DFT results

Formula	Space group	Case	expt.	Theory	Remark	Result
ScAg2	I4/mmm	on the lattice of ScCu2	-	DFT (PBEsol)	-	density of states within about 0.2 eV of the Fermi level 0.323 states/eV per atom; mean Fermi velocity 5.646 10⁵ m/s
cubic zirconium mononitride	-	at 2.5 GPa	ZrN (Fm-3m) at ambient pressure: electron–phonon coupling constant = 0.67	DFT (PBEsol)	-	electron-phonon coupling constant λ 0.677; electrons' mean free path at 300 K 6.308 nm
AlB2-type TaB2	P6/mmm	-	shear modulus = 228 GPa (powder), Young's modulus = 551 GPa	DFT-LDA	-	density of states within about 0.2 eV of the Fermi level 0.311 states/eV per atom; mean Fermi velocity 9.199 10⁵ m/s; shear modulus (Hill average) 227.0 GPa; Young's modulus (Hill average) 554.9 GPa; elastic constant C11 657.6 GPa; elastic constant C12 152.9 GPa
zincblende silicon carbide	-	(001) plane strained biaxially by -0.5%	unstrained SiC (β (3C), F-43m): thermal conductivity = 490 W/(m K) (single crystal, 300 K); unstrained SiC (β, F-43m): thermal conductivity = 4.9 W/(cm K)	PET-MAD-S 1.6 (machine-learned potential)	-	mean lattice thermal conductivity at 300 K 497.6 W/(m K); lattice thermal conductivity across the c axis at 300 K 491.2 W/(m K); lattice thermal conductivity along the c axis at 300 K 510.3 W/(m K); mean lattice thermal conductivity at 300 K with a single isotope of each element 566.9 W/(m K)
rhombohedral NaNCO	#160	-	-	DFT (PBE)	-	mean electron effective mass 0.67 electron masses
half-Heusler ScPtSb	F-43m	-	-	GW (G₀W₀@PBE)	-	calculated band gap 0.82 eV
rocksalt lead sulphide	-	-	shear modulus = 32.6 GPa (galena), Young's modulus = 70.2 GPa (rock salt, ultrasonic sound velocity), C11 = 127 GPa (galena, single crystal, 298 K), C12 = 29.8 GPa (galena, single crystal, 298 K), C44 = 23 GPa (300 K), Poisson's ratio = 0.28 (rock salt, ultrasonic sound velocity)	DFT (PBE)	-	shear modulus (Hill average) 29.71 GPa; Young's modulus (Hill average) 75.02 GPa; elastic constant C11 122.8 GPa; elastic constant C12 17.50 GPa; elastic constant C44 19.86 GPa; Poisson's ratio (Hill average) 0.262
tetragonal titanium disilicide	#139	-	-	DFT (PBEsol)	without LO-TO splitting	highest zone-center phonon frequency 327 cm⁻¹
Nb4Al2CN	P-3m1	-	-	r2SCAN meta-GGA	-	lowest optical phonon at the zone centre (negative if imaginary) 85.72 cm⁻¹
BaCu2S2	I4/mmm	+2% biaxial strain in the (001) plane	-	DFT (PBEsol)	-	lowest optical phonon at the zone centre (negative if imaginary) 73.37 cm⁻¹
Sm-type metallic lithium	-	-	volume = 21.06 Å³/atom (20 K, diffraction)	r2SCAN meta-GGA	-	volume 21.0 Å³ per atom
CoTi3	P4/mmm	-	-	PET-OMat-S (machine-learned potential)	-	lowest optical phonon at the zone centre (negative if imaginary) 151.5 cm⁻¹
tetragonal Rb2IBr	#123	-	-	PET-OMAD-S (machine-learned potential)	-	transverse speed of sound in a polycrystal 1.298 km/s; elastic Debye temperature 121.6 K
rhombohedral Sc2InGaN4	#166	-	-	DFT (PBEsol)	-	lowest optical phonon at the zone centre (negative if imaginary) 90.90 cm⁻¹; mean lattice thermal conductivity at 300 K 6.759 W/(m K); lattice thermal conductivity across the c axis at 300 K 7.920 W/(m K); lattice thermal conductivity along the c axis at 300 K 4.437 W/(m K); mean lattice thermal conductivity at 300 K with a single isotope of each element 6.778 W/(m K)
cubic potassium tantalum oxide	-	(001) plane strained biaxially by -2.4%	unstrained KTaO3 (Pm-3m): smallest direct gap = 4.35 eV (single crystal, spectroscopic ellipsometry)	WC+SOC	-	calculated smallest direct gap 2.510 eV
trigonal BaMg2Sb2	#164	-	-	HSE06@PBE	-	calculated band gap 1.36 eV